Simulation summary

## LaAgTi2O6 [R32]
DD-r2SCANH with spin-orbit coupling results
calculated band gap: 3.01 eV

## SrAl2O4 [P21]
HSE06 results
calculated band gap: 5.95 eV
experiment: optical gap 6.5 eV (onset of fundamental absorption in VUV spectra)

## orthorhombic PtBP [Cmc21], no spin
HSE06 results
calculated band gap: 0.00 eV

## rhombohedral caesium tantalate [R-3]
HSE06 results
calculated band gap: 5.71 eV

## ZnTe [F-43m]
r2SCAN results
calculated band gap: 1.78 eV
experiment: band gap 2.26 eV (bulk)

## AcZrNbO6 [P2/m]
PBE0 results
calculated band gap: 5.88 eV

## trigonal KPrSnSe3 [P3m1]
HSE06 results
remark: 4f levels left out
calculated band gap: 1.90 eV

## cubic caesium bismuthide [Fm-3m]
r2SCAN+rVV10 results
calculated band gap: 0.92 eV
experiment: band gap 0.55 eV (β)

## open-framework silicon (Si24)
r2SCAN results
calculated band gap: 0.70 eV
experiment: band gap 1.35 eV (Si24, quasi-direct)

## orthorhombic HfTaCP [Pnnm]
PBEsol results
calculated band gap: 0.00 eV

## monoclinic PbPd3O8 [Pm]
HSE06 results
calculated band gap: 1.76 eV

## rhombohedral CaGa2Te4 [R-3m]
HSE06+D3 results
remark: without spin-orbit coupling
calculated band gap: 0.27 eV

## LaZn2 [Imma]
r2SCAN results
calculated band gap: 0.00 eV

## MgPo [Fm-3m]
HSE06 results
remark: without spin-orbit coupling
calculated band gap: 0.47 eV

## wurtzite aluminum antimonide [P63mc], start: r²SCAN
GW (G₀W₀@r2SCAN) results
calculated band gap: 1.90 eV
experiment: AlSb (zincblende, F-43m): band gap 1.6 eV (0 K)

## monoclinic PbYBiZrO6 [Pc]
HSE06 results
calculated band gap: 2.77 eV

## orthorhombic GdTiMoO6 [Pmc21]
r2SCAN+U results
calculated band gap: 1.38 eV

## orthorhombic PdRe2O8 [Fddd]
vdW-DF3-opt2 results
calculated band gap: 1.37 eV

## tetragonal Be2SnGeP4 [P-4m2]
HSE06 results
calculated band gap: 1.07 eV

## gurimite (barium orthovanadate)
r2SCAN+U results
calculated band gap: 4.22 eV
experiment: optical gap 3.57 eV (powder, diffuse reflectance edge)

## monoclinic KCu3O2 [C2/m]
HSE06 results
calculated band gap: 2.37 eV

## monoclinic MgZr4N6 [C2]
HSE06 results
calculated band gap: 1.77 eV

## triclinic Rb24Th12Se37 [P1]
HSE06 results
calculated band gap: 2.99 eV

## rhombohedral In3GaTeSe3 [R3m]
HSE06 results
calculated band gap: 1.22 eV

## tetragonal Rh13Ag3In14 [P4/mmm]
r2SCAN results
calculated band gap: 0.00 eV

## HgSn2As2 [Pnnm]
r2SCANh results
calculated band gap: 0.29 eV

## KScBr4 [P2/c]
HSE06 results
calculated band gap: 4.47 eV

## GeSi7C8 [P63mc]
HSE06 results
calculated band gap: 3.07 eV

## hexagonal Mg3MoAs2S2 [P63/mmc]
HSE06 results
calculated band gap: 0.74 eV

## tetragonal MgCd4Te5 [I-4m2]
r2SCAN+rVV10 results
calculated band gap: 1.47 eV

## rhombohedral tin sesquioxide [R-3]
r2SCAN+rVV10 results
calculated band gap: 2.65 eV

## orthorhombic Hf3Zr3N8 [Pmmn]
HSE06 results
calculated band gap: 0.73 eV